First-principles data

With BLYP, we obtain for Au2 Zr1 (I4/mmm) a volume of 20.3 Å³ per atom. Calculations on Co1 In2 Y1 (Cmcm) with HISS yield a volume of 20.2 Å³ per atom. With r2SCAN, we obtain for Ag1 Cu1 In2 Ni2 (P3m1) (-2% biaxial strain parallel to (11-20)) a volume of 14.8 Å³ per atom. With r2SCAN, we obtain for F2 Fe1 O2 Sr2 (I4/mmm) (under uniaxial strain of -2.4% in the [110] direction) a volume of 14.5 Å³ per atom. Calculations on WC-type ZrS (P-6m2) (+2% biaxial strain in the (10-10) plane) with r2SCAN yield a volume of 18.3 Å³ per atom. Experiment gives unstrained ZrS (P4/nmm) a volume of 19.88 Å³/atom (diffraction). With GAM, we obtain for Ag1 In3 Sb2 Te2 (P-4m2) (+3% biaxial strain parallel to (001)) a volume of 39.2 Å³ per atom. Calculations on Ag1 Al1 S2 (Pna21) (at p = 2 GPa) with PET-MAD-S 1.6 (machine-learned potential) yield a volume of 20.7 Å³ per atom. Experiment gives Ag1 Al1 S2 (P3m1) at ambient pressure a volume of 18.14 Å³/atom (diffraction). With r2SCAN, we obtain for Cr1 Fe4 Pt1 (F-43m) a volume of 13.2 Å³ per atom. With GFN1-xTB (tight binding), we obtain for InGa3As4 (Amm2) a volume of 24.3 Å³ per atom. Calculations on As5 P3 (P3m1) (under uniaxial strain of +3% in the [11-20] direction) with r²SCAN+D3(BJ) yield a volume of 23.5 Å³ per atom. With AM05, we obtain for Pt2 Si1 (I4/mmm) (+2.4% biaxial strain parallel to (100)) a volume of 15.5 Å³ per atom. Experiment gives unstrained Pt2 Si1 (I4/mmm) a volume of 15.49 Å³/atom (diffraction). Calculations on SnSi2 (I-4m2) (at 6 GPa) with PBEsol yield a volume of 22.7 Å³ per atom. Calculations on Au2 Cl3 I1 K2 (Cm) with PET-OMAD-S (machine-learned potential) yield a volume of 35.1 Å³ per atom. With HSEsol, we obtain for Au2 Bi1 In1 (Pm) (at p = 8 GPa) (remark: doubtful: it relaxed to a cell whose proportions differ from the given one's by over 8%) a volume of 20.5 Å³ per atom. Calculations on Al1 As2 B4 P3 (R3m) (at p = 3 GPa) with PET-OMAD-S (machine-learned potential) yield a volume of 13.6 Å³ per atom. Calculations on Ba4 Ge4 Li1 Zn3 (I-42m) with r2SCAN yield a volume of 26.7 Å³ per atom. Calculations on Se2 Te5 Zn7 (R3m) with PBEsol0+SOC yield a volume of 26.3 Å³ per atom. Calculations on H (I4/mmm) with rVV10 (remark: doubtful: two programs disagree under rVV10) yield a volume of 10.7 Å³ per atom. Calculations on TiZr2Zn3 (P4/mmm) with HSE06 yield a volume of 17.4 Å³ per atom. With r²SCAN+rVV10, we obtain for C3 Ta3 Ti1 W2 (P3m1) a volume of 13.1 Å³ per atom. Calculations on Ba2 Cu1 Ir1 (R3m) with HSE06 yield a volume of 35.7 Å³ per atom. With LAK, we obtain for RuTe2 (Pa-3) (at 2 GPa) a volume of 23.1 Å³ per atom. Experimentally, RuTe2 (Pa-3) at ambient pressure has a volume of 21.75 Å³/atom (diffraction). Calculations on Ta3AlC2 MAX phase (at p = 8 GPa) with TM yield a volume of 12.7 Å³ per atom. In experiments on Ta3AlC2 (P63/mmc) at ambient pressure, the volume is 13.18 Å³/atom (293 K, diffraction). Calculations on Au1 Cd2 In1 Se4 (Cm) with BEEF-vdW yield a volume of 30.2 Å³ per atom. Calculations on Au1 Ge1 Mn2 (P4/mmm) with HSE06 yield a volume of 16.9 Å³ per atom. Calculations on As2 Ga5 P2 Sb1 (R3m) (+0.5% biaxial strain parallel to (10-10)) with HSE06 yield a volume of 23.2 Å³ per atom. With PBEsol, we obtain for Cu2 In1 S1 Sc1 Se3 (P1) a volume of 22.9 Å³ per atom. Calculations on BeAg2SiTe4 (I-4) with PET-OMat-S (machine-learned potential) yield a volume of 28.6 Å³ per atom. Calculations on Pb5 Sr1 Te6 (C2/m) (+1.5% biaxial strain parallel to (010)) with PBEsol yield a volume of 34.6 Å³ per atom. Calculations on Mo2 Ni1 Ru1 (P4/mmm) with PBEsol yield a volume of 13.5 Å³ per atom. Calculations on Ag1 Al5 (P-3m1) with PET-OMat-S (machine-learned potential) yield a volume of 16.6 Å³ per atom. Calculations on Cu1 La1 Pt1 Y1 (Amm2) with HSEsol yield a volume of 23.0 Å³ per atom.